DFT results

Task: estimate the full matrix elements in PBEsol, on HSE06's bands result for CuAlS2 (space group Pna21).
Answer: mobility of electrons from a full-matrix-element calculation 710 cm²/Vs

Q: What does r²SCAN with the coupling to phonons give for ScW2C3 (space group R-3m)?
A: The r2SCAN Sommerfeld coefficient is 13.57 mJ/(mol K²).

Q: What does r2SCAN meta-GGA give for Nb2ON2F (space group P-1)?
A: The incompressibility is 225 GPa.

Task: estimate the r2SCAN meta-GGA result for the (110) surface of Zr5Mo (space group C2/m).
Answer: surface energy γ 1.71 J m-2

Q: What does r2SCAN meta-GGA give for a (0 1 1) slab of titanium indium nitride Ti3InN (space group Cmcm)?
A: The surface energy γ is 1.81 J m-2.

Q: What does r2SCAN meta-GGA give for AgBeCdInPo4 (space group I-4)?
A: The crystallographic density D_x is 7.17 g/cc, the energy above the convex hull of competing phases is 41 meV atom⁻¹, the crystal binding energy relative to isolated atoms is 2.55 eV per atom and the DOS at E_F is 0.00 per eV per atom.

Task: estimate the r2SCAN meta-GGA result for the (001) surface of Cs3LiZnSe2I2 (space group I-4m2).
Answer: surface energy γ 0.27 J m-2

Task: estimate the HSE06 hybrid DFT result for rutile OsO2.
Answer: formation energy per atom -0.91 eV per atom
In the lab, it shows a formation enthalpy of -295.8 kJ/mol (298.15 K, solid-electrolyte emf with DSC heat capacity).

Task: estimate the optB86b-vdW result for the cesium neodymium copper telluride CsNdCuTe3 (space group R3m).
Answer: formation energy per atom -0.87 eV per atom

Task: estimate the r2SCAN meta-GGA result for intermetallic Np2Fe3Co (space group P6_3/mmc).
Answer: formation energy per atom -0.01 eV per atom

Task: estimate the r2SCAN meta-GGA result for a (10-11) slab of scandium titanium boride ScTi2B6 (space group P6/mmm).
Answer: electron work function 3.69 eV

Task: estimate the r2SCAN meta-GGA result for Ge3SiO8 (space group Cmmm).
Answer: shear modulus of elasticity 165 GPa and Young modulus 410 GPa

Q: What does r2SCAN meta-GGA give for La3ThSi8 (space group P6/mmm)?
A: The energy above the convex hull of competing phases is 29 meV atom⁻¹, the crystal binding energy relative to isolated atoms is 5.25 eV per atom and the DOS at E_F is 0.59 per eV per atom.

Q: What does r2SCAN meta-GGA give for the silver oxide AgO (space group P4_2/m)?
A: The crystallographic density D_x is 7.60 g/cc, the energy above the convex hull of competing phases is 14 meV atom⁻¹, the crystal binding energy relative to isolated atoms is 3.00 eV per atom and the DOS at E_F is 0.52 per eV per atom.
As measured, AgO (P21/c) has a density of 7.4 g/cm³ (pycnometer).

Q: What does r²SCAN0 give for Na2Hf3O6(O2) (space group P2_1/m)?
A: The formation energy per atom is -2.97 eV per atom.

Task: estimate the DFT (PBEsol) result for Sc3Ti4Ge2N10 (space group P-3m1).
Answer: lowest principal resistivity ρ_min at 300 K (phonon scattering only) 23.54 μΩ cm, resistivity anisotropy ρ_max/ρ_min 210.68, phonon contribution to the electrical resistivity at 77 K (Ziman formula) 1.76 μΩ cm, temperature coefficient of the phonon-limited resistivity at 300 K 0.490 % per K, Drude scattering time τ at 300 K 10.7 fs and ħω_p (PBEsol) 3.61 eV

Task: estimate the r2SCAN meta-GGA result for the lead lutetium oxide Pb3Lu2O6 (space group R-3c).
Answer: incompressibility 63 GPa

Task: estimate the r2SCAN meta-GGA result for Bi2O2Te (space group P-3m1).
Answer: crystallographic density D_x 9.08 g/cc, energy above the convex hull of competing phases 110 meV atom⁻¹ and crystal binding energy relative to isolated atoms 3.35 eV per atom

Task: estimate the r2SCAN meta-GGA result for rock-salt CeS.
Answer: incompressibility 75 GPa
Experiment gives it a bulk modulus of 82 GPa (powder, isothermal, static compression).

Task: estimate the r²SCAN with independent particles and HSE06's gap, at 589 nm result for Be2Si6H11 (space group P-1).
Answer: birefringence at 589 nm (if below the direct band gap) 0.555 and n at 589 nm (for ħω < direct E_g) 2.11

Q: What does r²SCAN, from the Fermi surface give for MgSc3N4 (space group Pm-3m)?
A: The directionally averaged Drude plasma energy is 3.19 eV.

Q: What does HSE06 hybrid DFT give for Li3Ba2NbN4 (space group C2/c) (remark: without LO-TO splitting)?
A: The highest phonon wavenumber at q = 0 (without LO–TO splitting) is 832 cm-1.

Q: What does linear response in r²SCAN give for the lanthanum silicide LaSi2 (space group P4_2/mmc)?
A: The dimensionless e-ph coupling constant is 0.63.

Q: What does r2SCAN meta-GGA give for a (1 1 6) slab of chalcopyrite ZnGeN2 (remark: may be polar)?
A: The surface energy γ is 2.37 J m-2.

Q: What does HSE06, on the structure from r²SCAN+U, of the electrons alone, at long wavelengths give for FeVO4 (space group C2/m)?
A: The index of refraction (n) is 2.359 and the optical birefringence is 0.286.

Q: What does strained cells' levels (r²SCAN, without spin-orbit coupling) give for the barium lanthanum zinc sulfide BaLa2ZnS5 (space group I4/mcm)?
A: The deformation potential Ξ of the conduction band is 2.4 eV.

Task: estimate the r²SCAN+rVV10 result for a (0 0 1) slab of Cs3AsTe3 (space group P2_1/m).
Answer: surface energy γ 0.19 J m-2

Q: What does HSE06 hybrid DFT give for Zr2TiGeO8 (space group I-4)?
A: The calculated E_g is 4.92 eV.

Q: What does a fit to the RPA's screening (on r²SCAN's bands) give for the scandium aluminum fluoride ScAlF6 (space group R-3)?
A: The range-separation parameter is 1.44 Å⁻¹.

Q: What does DFT (PBEsol) give for the cobalt beryllium silicide Co3BeSi4 (space group C2/m)?
A: The formation energy per atom is -0.53 eV per atom.

Task: estimate the DFT (PBEsol) result for a (1 1 1) slab of cadmium zirconium nitride CdZr4N6 (space group C2/m).
Answer: surface energy γ 1.35 J m-2

Task: estimate the r2SCAN meta-GGA result for cubic perovskite KBiO3 (space group Pm-3m) (wavelength: 633, thickness: 10).
Answer: CIELAB b* -3, CIELAB chroma 10, solar absorptance of a flat surface 78 %, luminous transmittance in daylight (10 nm film) 76 %, spectral bandwidth of optical hyperbolicity 0.00 eV and reflectance contrast between polarisations at 633 nm 0 points